Simulation summary

[r2SCAN+D4] berthierite (FeSb2S4) in Pnma: calculated minimum direct band gap = 0.67 eV
[PBE] CsDyZnTe3 in Cmcm (remark: 4f levels left out): calculated minimum direct band gap = 1.39 eV; vs expt.: band gap = 2.12 eV (approximate value)
[PBE0] Tl2Hg3Te4 in C2/c: calculated minimum direct band gap = 2.15 eV; vs expt.: optical gap = 0.9 eV (at an unstated temperature)
[HSEsol] PbCl2-type SnCl2: calculated minimum direct band gap = 4.01 eV; vs expt.: band gap = 3.9 eV (300 K, diffuse reflectance)
[CAM-B3LYP] KI in Fm-3m, on the r2SCAN+rVV10 structure: calculated minimum direct band gap = 7.73 eV; vs expt.: band gap = 6.0 eV (rocksalt)
[revPBE] TbPO4 in I41/amd (remark: 4f levels left out): calculated minimum direct band gap = 5.83 eV
[PBE0] LaVO4 in P21/c, on the r2SCAN structure: calculated minimum direct band gap = 6.03 eV
[PBE] forsterite (Mg2SiO4): calculated minimum direct band gap = 4.66 eV; vs expt.: band gap = 8.4 eV (forsterite, single crystal)